DFT results

ZrRuFePb (F-43m), on the lattice of ZrRuFeSn by PBEsol (remark: without LO-TO splitting) => ω_max(Γ) 224 cm⁻¹
WP2 (tungsten diphosphide) (No. 36), -2% isotropic strain within the (100) plane by MACE-MPA-0 (machine-learned potential) (remark: without LO-TO splitting) => ω_max(Γ) 450 cm⁻¹; vs observed: unstrained WP2 (Cmc21): highest zone-centre phonon = 550 cm⁻¹ (single crystal, Raman scattering)
LaAu2Zn2B (P4/mmm) by MACE-MPA-0 (machine-learned potential) (remark: without LO-TO splitting) => ω_max(Γ) 380 cm⁻¹
LaPbSbO6 (No. 149), at 10 GPa by BLYP (remark: without LO-TO splitting) => ω_max(Γ) 649 cm⁻¹
LiAgO (F-43m) by LDA (remark: without LO-TO splitting) => ω_max(Γ) 264 cm⁻¹
ZnN2F2 (No. 12), at 0.5 GPa by SevenNet-l3i5+D3(BJ) (machine-learned potential) (remark: without LO-TO splitting) => ω_max(Γ) 2427 cm⁻¹
PbSnTe2 (No. 160) by LDA (remark: without LO-TO splitting) => ω_max(Γ) 140 cm⁻¹; vs observed: Pb0.5Sn0.5Te (alloy, cubic rocksalt, Fm-3m): highest zone-centre phonon = 41.13 cm⁻¹ (300 K, inelastic neutron scattering)
RbGaAsH (No. 156) by PBEsol (remark: without LO-TO splitting) => ω_max(Γ) 1587 cm⁻¹
AgGaCl3Br (No. 1), uniaxial ε_[100] = +2%, ε⊥ = 0 by r2SCAN (remark: without LO-TO splitting) => ω_max(Γ) 358 cm⁻¹
Sc2HfGa (P4/mmm) by PBEsol (remark: without LO-TO splitting) => ω_max(Γ) 209 cm⁻¹
Zr4AlC2P (P-6m2) by PBEsol (remark: without LO-TO splitting) => ω_max(Γ) 543 cm⁻¹
ScCuSe2 (P-421m), on the lattice of ScCuS2 by MACE-MPA-0 (machine-learned potential) (remark: without LO-TO splitting) => ω_max(Γ) 304 cm⁻¹
AgInSn2 (No. 123) by WC (remark: without LO-TO splitting) => ω_max(Γ) 118 cm⁻¹
La2Rh2Sb (Immm) by PET-OMat-S (machine-learned potential) (remark: without LO-TO splitting) => ω_max(Γ) 154 cm⁻¹
TaVSi2P2 (P4mm) by PET-OMat-S (machine-learned potential) (remark: without LO-TO splitting) => ω_max(Γ) 475 cm⁻¹
LiSn2I5 (No. 5) by PBEsol (remark: without LO-TO splitting) => ω_max(Γ) 223 cm⁻¹
Cu2GeS3 (copper germanium sulfide) (No. 44), under uniaxial strain of -1.2% in the [001] direction by CHGNet 0.3.0 (machine-learned potential) (remark: without LO-TO splitting) => ω_max(Γ) 275 cm⁻¹
TiNiSi4 (No. 166), uniaxial ε_[11-20] = +1.5%, ε⊥ = 0 by PBEsol (remark: without LO-TO splitting) => ω_max(Γ) 412 cm⁻¹
Cs2AcLaSe4 (P2/m) by HSE06 (remark: without LO-TO splitting) => ω_max(Γ) 151 cm⁻¹
Ti2Ni3Al (No. 123), at the lattice parameters of Ti2Ru3Al by HISS (remark: without LO-TO splitting) => ω_max(Γ) 278 cm⁻¹
ScYAuAg (No. 216) by PBEsol (remark: without LO-TO splitting) => ω_max(Γ) 184 cm⁻¹
SnGe (No. 164), at 4 GPa by GFN1-xTB (tight binding) (remark: without LO-TO splitting) => ω_max(Γ) 245 cm⁻¹
Au2SnSb (No. 166) by HSE06 (remark: without LO-TO splitting) => ω_max(Γ) 116 cm⁻¹
Ta2Si (I4/mcm) by optB88-vdW (remark: without LO-TO splitting) => ω_max(Γ) 410 cm⁻¹
NbPd2 (No. 139) by r2SCAN (remark: without LO-TO splitting) => ω_max(Γ) 205 cm⁻¹
Hf2S (dihafnium sulfide) (No. 194), under uniaxial strain of +1.2% in the [11-20] direction by optPBE-vdW (remark: without LO-TO splitting) => ω_max(Γ) 305 cm⁻¹
Sn3GeS2Se6 (No. 156) by MACE-MPA-0+D3(BJ) (machine-learned potential) (remark: without LO-TO splitting) => ω_max(Γ) 313 cm⁻¹
AsSeCl (P3m1), -1.5% biaxial strain in the (0001) plane by PET-MAD-S 1.6+D3(BJ) (machine-learned potential) (remark: without LO-TO splitting) => ω_max(Γ) 286 cm⁻¹
Mg2AgInSe4 (No. 8) by PET-MAD-S 1.6 (machine-learned potential) (remark: without LO-TO splitting) => ω_max(Γ) 306 cm⁻¹
Ti4IrAg (No. 123) by r2SCAN (remark: without LO-TO splitting) => ω_max(Γ) 348 cm⁻¹
BaAg2SiSe2Te2 (No. 5) by r2SCAN (remark: without LO-TO splitting) => ω_max(Γ) 411 cm⁻¹
AlSbF6 (No. 12) by PBEsol (remark: without LO-TO splitting) => ω_max(Γ) 600 cm⁻¹